DFT results

When ordered ZnSe<sub>0.5</sub>S<sub>0.5</sub> (P-4m2) is calculated with GGA-PBEsol, the elastic constant C33 is 97.94 GPa, the elastic constant C44 is 43.06 GPa, the Poisson's ratio (Hill average) is 0.311, the longitudinal speed of sound in a polycrystal is 4.851 km/s, the transverse speed of sound in a polycrystal is 2.542 km/s and the elastic Debye temperature is 308.3 K.
We ran GGA-PBEsol on La<sub>2</sub>YLuO<sub>6</sub> (P3m1) and found that its elastic constant C33 is 155.3 GPa, its elastic constant C44 is 72.72 GPa, its Poisson's ratio (Hill average) is 0.380, its longitudinal speed of sound in a polycrystal is 4.973 km/s, its transverse speed of sound in a polycrystal is 2.185 km/s and its elastic Debye temperature is 302.2 K.
We ran PBE+D3(BJ) on TiSeTe (P3m1) and found that its elastic constant C33 is 55.58 GPa and its elastic constant C44 is 22.14 GPa.
We ran GFN1-xTB (tight binding) on HfSi3C4 (P3m1) and found that its elastic constant C33 is 323.2 GPa, its elastic constant C44 is 3.37 GPa and its Poisson's ratio (Hill average) is 0.390.
When WMo<sub>2</sub>C<sub>3</sub> (P-6m2) is calculated with GGA-PBEsol, the elastic constant C33 is 924.0 GPa, the elastic constant C44 is 289.9 GPa, the Poisson's ratio (Hill average) is 0.218, the longitudinal speed of sound in a polycrystal is 8.149 km/s, the transverse speed of sound in a polycrystal is 4.896 km/s and the elastic Debye temperature is 743.4 K.
We ran r²SCAN on MoWO6 (P4/mmm) and found that its elastic constant C33 is 631.0 GPa, its elastic constant C44 is 71.81 GPa, its Poisson's ratio (Hill average) is 0.273, its longitudinal speed of sound in a polycrystal is 8.542 km/s, its transverse speed of sound in a polycrystal is 4.776 km/s and its elastic Debye temperature is 662.4 K.
When InS (P-6m2) is calculated with PBE+D3(BJ), the elastic constant C33 is 34.16 GPa and the elastic constant C44 is 11.09 GPa.
When ordered Sn<sub>0.75</sub>Si<sub>0.25</sub>O<sub>2</sub> (R-3) is calculated with GGA-PBE, the elastic constant C33 is 413.8 GPa, the elastic constant C44 is 89.45 GPa, the Poisson's ratio (Hill average) is 0.283, the longitudinal speed of sound in a polycrystal is 7.242 km/s, the transverse speed of sound in a polycrystal is 3.983 km/s and the elastic Debye temperature is 604.8 K.
When RbC<sub>8</sub> (P6/mmm) is calculated with PBE+D3, the elastic constant C33 is 30.46 GPa and the elastic constant C44 is 3.94 GPa.
We ran GGA-PBE on ordered CuIn<sub>0.5</sub>Al<sub>0.5</sub>O<sub>2</sub> (P-3m1) and found that its elastic constant C33 is 407.5 GPa, its elastic constant C44 is 25.46 GPa, its Poisson's ratio (Hill average) is 0.349, its longitudinal speed of sound in a polycrystal is 5.944 km/s, its transverse speed of sound in a polycrystal is 2.864 km/s and its elastic Debye temperature is 416.1 K.
We ran GGA-PBE on PbSnTe<sub>2</sub> (R-3m) and found that its elastic constant C33 is 60.30 GPa, its elastic constant C44 is 40.16 GPa, its Poisson's ratio (Hill average) is 0.231, its longitudinal speed of sound in a polycrystal is 3.240 km/s, its transverse speed of sound in a polycrystal is 1.916 km/s and its elastic Debye temperature is 194.7 K. In the lab, Pb0.50Sn0.50Te (alloy, NaCl type, Fm-3m) shows a Debye temperature of 181.7 K (6.8e+19 carriers per cm³, from elastic constants).
When ordered YSc<sub>0.5</sub>Ga<sub>0.5</sub>N<sub>2</sub> (R3m) is calculated with GGA-PBEsol, the elastic constant C33 is 361.0 GPa, the elastic constant C44 is 85.46 GPa, the Poisson's ratio (Hill average) is 0.311, the longitudinal speed of sound in a polycrystal is 7.056 km/s, the transverse speed of sound in a polycrystal is 3.694 km/s and the elastic Debye temperature is 533.5 K.
When wurtzite MgTe is calculated with GGA-PBEsol, the elastic constant C33 is 56.26 GPa, the elastic constant C44 is 9.82 GPa, the Poisson's ratio (Hill average) is 0.361, the longitudinal speed of sound in a polycrystal is 3.682 km/s, the transverse speed of sound in a polycrystal is 1.716 km/s and the elastic Debye temperature is 178.7 K.
We ran GGA-PBE on hexagonal close-packed Ti and found that its elastic constant C33 is 188.0 GPa, its elastic constant C44 is 43.10 GPa, its Drude plasma energy (mean over directions) is 3.798 eV, its Drude plasma energy (in the basal plane) is 3.769 eV, its Drude plasma energy (along c) is 3.855 eV and its resistivity times mean free path, ρλ (mean over directions) is 11.78 10⁻¹⁶ Ω m². Experiment gives it a C33 of 180.7 GPa (single crystal, 300 K), a C44 of 46.7 GPa (single crystal, 300 K) and a plasma energy of 2.52 eV (Drude fit by eye to infrared optical constants).
When HfSSe (P3m1) is calculated with PBE+D3(BJ), the elastic constant C33 is 44.71 GPa and the elastic constant C44 is 12.77 GPa.
We ran GGA-PBE on 2H-AlN and found that its elastic constant C33 is 349.3 GPa, its elastic constant C44 is 114.3 GPa, its Poisson's ratio (Hill average) is 0.233, its Vickers hardness (empirical estimate) is 18.53 GPa, its longitudinal speed of sound in a polycrystal is 10.49 km/s and its transverse speed of sound in a polycrystal is 6.188 km/s. Measurements on it find a C33 of 390 GPa (wurtzite, 300 K), a C44 of 120 GPa (wurtzite, 300 K), a Poisson's ratio of 0.25 (ceramic, 298 K), a Vickers hardness of 1200 kgf/mm² (hexagonal), a longitudinal speed of sound of 10.45 km/s (ceramic, sintered, 4-6 um grains, 1-2% voids) and a transverse speed of sound of 6333 m/s (wurtzite).
When ordered Cd<sub>0.5</sub>Zn<sub>0.5</sub>Se (P3m1) is calculated with GGA-PBEsol, the elastic constant C33 is 105.8 GPa and the elastic constant C44 is 16.82 GPa.
When Cd2SeTe (P3m1) is calculated with GGA-PBE, the elastic constant C33 is 67.20 GPa, the elastic constant C44 is 11.49 GPa, the Poisson's ratio (Hill average) is 0.345, the longitudinal speed of sound in a polycrystal is 3.249 km/s, the transverse speed of sound in a polycrystal is 1.579 km/s and the elastic Debye temperature is 164.7 K.
When InF3 (R-3c) is calculated with optB88-vdW, the elastic constant C33 is 83.19 GPa, the elastic constant C44 is 37.24 GPa, the Poisson's ratio (Hill average) is 0.314, the longitudinal speed of sound in a polycrystal is 4.055 km/s, the transverse speed of sound in a polycrystal is 2.111 km/s and the elastic Debye temperature is 292.8 K.
When ordered Mg<sub>0.5</sub>Hg<sub>0.5</sub>Se<sub>0.5</sub>Te<sub>0.5</sub> (R3m) is calculated with GGA-PBEsol, the elastic constant C33 is 60.97 GPa, the elastic constant C44 is 11.15 GPa, the Poisson's ratio (Hill average) is 0.354, the longitudinal speed of sound in a polycrystal is 3.202 km/s, the transverse speed of sound in a polycrystal is 1.523 km/s and the elastic Debye temperature is 163.3 K.
We ran r²SCAN on SiC (P3m1) and found that its elastic constant C33 is 561.4 GPa, its elastic constant C44 is 134.8 GPa, its Poisson's ratio (Hill average) is 0.167, its longitudinal speed of sound in a polycrystal is 12.14 km/s, its transverse speed of sound in a polycrystal is 7.677 km/s and its elastic Debye temperature is 1143 K. Measurements on SiC (phase not stated) find a Poisson's ratio of 0.19 (bulk value), a longitudinal speed of sound of 11800 m/s (ceramic, 1.8% porosity), a transverse speed of sound of 7.8 km/s (ceramic, armour-grade tile, density 3.154 g/cm3, ultrasonic) and a Debye temperature of 1200 K (298 K).
When HgMg<sub>2</sub>SeTe<sub>2</sub> (I-4m2) (lattice parameters set to HgCd<sub>2</sub>SeTe<sub>2</sub> values) is calculated with GGA-PBE, the elastic constant C33 is 38.61 GPa, the elastic constant C44 is 18.62 GPa, the Poisson's ratio (Hill average) is 0.295, the longitudinal speed of sound in a polycrystal is 3.192 km/s, the transverse speed of sound in a polycrystal is 1.721 km/s and the elastic Debye temperature is 176.2 K.
When Ga<sub>2</sub>AlP<sub>3</sub> (I-4m2) (lattice parameters set to Ga<sub>2</sub>AlAs<sub>3</sub> values) is calculated with GGA-PBEsol, the elastic constant C33 is 93.80 GPa and the elastic constant C44 is 53.94 GPa.
When rhombohedral BN is calculated with DFT-LDA, the elastic constant C33 is 30.14 GPa, the elastic constant C44 is 6.49 GPa and the Poisson's ratio (Hill average) is 0.220. Measurements on BN (cubic, F-43m) find a Poisson's ratio of 0.12.
When 2H-WTe<sub>2</sub> (P6<sub>3</sub>/mmc) is calculated with optB88-vdW, the elastic constant C33 is 41.91 GPa, the elastic constant C44 is 11.86 GPa and the Poisson's ratio (Hill average) is 0.235.
When wurtzite MgO (P63mc) is calculated with GGA-PBEsol, the elastic constant C33 is 105.1 GPa, the elastic constant C44 is 61.57 GPa, the Poisson's ratio (Hill average) is 0.339, the longitudinal speed of sound in a polycrystal is 7.715 km/s, the transverse speed of sound in a polycrystal is 3.811 km/s and the elastic Debye temperature is 559.0 K. When MgO (Fm-3m) is measured, the Debye temperature is 946 K (limit as T approaches 0 K). When MgO (cubic, Fm-3m) is measured, the Poisson's ratio is 0.175 (polycrystal, 293 K). When MgO (periclase, Fm-3m) is measured, the longitudinal speed of sound is 9.692 km/s (298 K, isotropic average from single crystal, ultrasonic interferometry). When MgO (rock salt, Fm-3m) is measured, the transverse speed of sound is 6.05 km/s (polycrystal).
We ran GFN1-xTB (tight binding) on CSi<sub>11</sub> (R3) and found that its elastic constant C33 is 195.3 GPa and its elastic constant C44 is 39.72 GPa.
We ran DFT-LDA on ordered Na<sub>0.5</sub>K<sub>0.5</sub>Ta<sub>0.5</sub>Nb<sub>0.5</sub>O<sub>3</sub> (R3) and found that its elastic constant C33 is 254.8 GPa, its elastic constant C44 is 60.06 GPa, its Poisson's ratio (Hill average) is 0.279, its longitudinal speed of sound in a polycrystal is 6.293 km/s, its transverse speed of sound in a polycrystal is 3.483 km/s and its elastic Debye temperature is 503.4 K.
We ran r²SCAN on ReMoO6 (P4mm) and found that its elastic constant C33 is 227.7 GPa, its elastic constant C44 is 64.20 GPa, its Poisson's ratio (Hill average) is 0.284, its longitudinal speed of sound in a polycrystal is 7.485 km/s, its transverse speed of sound in a polycrystal is 4.109 km/s and its elastic Debye temperature is 572.0 K.
We ran DFT-LDA on Ge3BrI5 (P3m1) and found that its elastic constant C33 is 26.98 GPa, its elastic constant C44 is 6.55 GPa and its Poisson's ratio (Hill average) is 0.282.
We ran GGA-PBE on corundum-type In<sub>2</sub>O<sub>3</sub> and found that its elastic constant C33 is 198.0 GPa and its elastic constant C44 is 55.52 GPa.
We ran GGA-PBEsol on ordered Al<sub>0.5</sub>In<sub>0.5</sub>N (P4/mmm) and found that its elastic constant C33 is 334.0 GPa, its elastic constant C44 is 171.8 GPa, its Poisson's ratio (Hill average) is 0.230, its longitudinal speed of sound in a polycrystal is 7.745 km/s, its transverse speed of sound in a polycrystal is 4.589 km/s and its elastic Debye temperature is 681.9 K.